DFT results

Q: What does r2SCAN give for tetragonal Mn4Ni7Zn [No. 99]?
A: The magnetic moment per atom is 0.9 μ_B/atom.

Q: What does r2SCAN give for SrNbWO6 [P4/mmm]?
A: The formation enthalpy is -2.8 eV atom⁻¹.

Q: What does G0W0@HSE06 with spin-orbit coupling give for orthorhombic Ge2W [No. 62]?
A: The E_inv (G0W0, negative for inverted bands) is -1.18 eV and the G0W0 class margin is 0.31 eV.

Task: estimate the r2SCAN result for rhombohedral B2GaInO6 [No. 148].
Answer: formation enthalpy -2.3 eV atom⁻¹

Q: What does r2SCAN give for V9InSn2 [Cmcm]?
A: The largest site-resolved magnetic moment is 1.04 μB, the magnetic polarization J is 0.00 T, the spin polarization ratio at the Fermi energy (absolute value) is 0.00 % and the E(lowest non-FM order) − E(FM) is -110 meV per magnetic atom.

Q: What does r2SCAN give for monoclinic Li3Ni2Sc [No. 8]?
A: The magnetic moment per atom is 0.0 μ_B/atom.

Task: estimate the r2SCAN+rVV10 result for orthorhombic As2FeTa [No. 62].
Answer: theoretical density 9.92 g/cc, cohesive energy of the solid 4.99 eV atom⁻¹ and total density of states (TDOS) at EF 0.374 per eV per atom

Q: What does r2SCAN give for the (0001) surface of KBa3Ir2NbO12 [R3m]?
A: The surface energy per unit area is 0.5 J m-2.

Task: estimate the r2SCAN+U result for monoclinic Fe2O5V [No. 15].
Answer: energy by which the lowest altermagnetic ordering is favored over its best non-AM competitor -11.9 meV per magnetic atom

Task: estimate the r2SCAN+U result for Cu5MnO4 [P4/mmm].
Answer: largest site-resolved magnetic moment 3.32 μB, magnetic polarization J 0.00 T, spin polarization ratio at the Fermi energy (absolute value) 0.00 % and E(lowest non-FM order) − E(FM) -61 meV per magnetic atom

Task: estimate the PBEsol+DMFT at 600 K with J = 0.1 eV and a fixed double counting result for tetragonal Cs2MgNbTe4 [No. 121] (j: 0.1, double counting: fixed, bands: pbesol, kelvin: 600).
Answer: proportion of states on the magnetic ions at the poorer edge of the DMFT band gap, defined as 0 if the gap is absent or set by a broad band 0.00 %

Task: estimate the GW (G0W0@HSE06) result for Bi2Zr2O7 [Fd-3m].
Answer: calculated VBM–CBM gap 4.5 eV
As measured, Bi2Zr2O7 (defect fluorite, Fm-3m) has a band gap of 2.27 eV (powder, UV-Vis-NIR diffuse reflectance).

Q: What does r2SCAN+U+rVV10 give for FeO(OH)·H2O [P1]?
A: The shear modulus is 32 GPa and the E is 83 GPa.

Task: estimate the r2SCAN+rVV10 result for hexagonal InSe [No. 176].
Answer: calculated VBM–CBM gap 1.3 eV
Experiment gives InSe (γ, R3m) a band gap of 1.29 eV.

Task: estimate the the learned potential PET-MAD, at its own relaxed structure and not DFT's result for monoclinic Bi2S3 [No. 4].
Answer: mean atomic volume of the MLFF-optimized structure 29.22 A^3/atom, MLIP formation energy (MLIP-relaxed structures) -0.316 eV atom⁻¹ and energy relative to competing phases from a machine-learning potential at its own optimized geometries 114 meV/atom
When Bi2S3 (Pnma) is measured, the volume is 25.35 Å³/atom (diffraction) and the formation enthalpy is -143.1 kJ/mol (298 K, tabulated standard enthalpy of formation).

Q: What does r2SCAN give for triclinic K2Nb3O11V [No. 1]?
A: The formation enthalpy is -2.7 eV atom⁻¹.

Task: estimate the r2SCAN result for tetragonal Cu2Pd5V [No. 123].
Answer: largest site-resolved magnetic moment 1.47 μB, magnetic polarization J 0.00 T, spin polarization ratio at the Fermi energy (absolute value) 0.00 % and E(lowest non-FM order) − E(FM) -69 meV per magnetic atom

Task: estimate the r2SCAN+U+rVV10 result for triclinic Bi3NiO6 [No. 1].
Answer: theoretical density 8.60 g/cc and energy above the lowest-energy combination of other phases 41 meV/atom

Q: What does r2SCAN+rVV10 give for InAl4As5 [P21]?
A: The formation enthalpy is -0.6 eV atom⁻¹.

Q: What does r2SCAN give for a (0001) slab of hexagonal BOs3Si2Zr3 [No. 189]?
A: The surface energy per unit area is 2.7 J m-2.

Task: estimate the r2SCAN+U result for monoclinic GeNiO5Tl2 [No. 11].
Answer: theoretical density 7.85 g/cc and energy above the lowest-energy combination of other phases 76 meV/atom

Task: estimate the GW (G0W0@r2SCAN) result for tetragonal InSe2Tl [No. 140] (start: r²SCAN).
Answer: calculated VBM–CBM gap 1.4 eV
Experiment gives InSe2Tl (I4/mcm) a band gap of 1.18 eV (300 K, optical absorption edge).

Task: estimate the r2SCAN result for trigonal Fe5Si [No. 164].
Answer: shear modulus 50 GPa and E 138 GPa

Task: estimate the r2SCAN result for monoclinic Mo2N3Y [No. 10].
Answer: formation enthalpy -0.8 eV atom⁻¹